Computed values

Experiment gives unstrained CdCl2 (R-3m) a band gap of 6.4 eV (single crystal, near-normal-incidence reflectance). LAK gives CdCl₂ (space group R-3m) (uniaxial [1-100] strain of +1.5%) a calculated smallest direct gap of 4.435 eV.